## MgZnO2 [P4/nmm], (100) face, 4.5 Å slab
r2SCAN+rVV10 results
specific surface energy: 2.42 J/m2

## Co6GaAl5 [Cmmm], (010) face, 18.0 Å slab
OFR2 results
density of states within about 0.2 eV of the Fermi energy: 0.470 states/eV per atom

## CdAs2 [I4122], Pd substituting for Cd, 1 in 16
MACE-MPA-0 (machine-learned potential) results
substitution energy E_sub: 0.23 eV

## NaMoF6 [Fm-3m]
r²SCAN results
a: 8.305 Å
ρ_calc: 2.701 g cm⁻³
average nearest-neighbor distance: 1.933 Å
minimum distance between any two atoms: 1.886 Å
experiment: a = 8.194 Å (powder X-ray diffraction)

## Mg2HfSnO6 [R3]
RS-DDH results
computed largest energy gap near the Fermi level: 6.644 eV
computed HOMO-LUMO gap: 6.644 eV

## layered perovskite Sr2RuO4, Re-on-Ru substitution, substitution level 1/5
r²SCAN results
remark: doubtful
maximum local spin moment: 0.983 μB

## Nb2Ni2GeSi [P4mm], Ti-on-Nb substitution (next to 4 Ge, 4 Nb, 4 Ni and 1 Si), substitution level 1/8
HSE06 results
substitution energy E_sub: -0.20 eV

## MnBiO4 [I41/amd], (110) surface, 10.2 Å film
HLE16 results
maximum local spin moment: 2.754 μB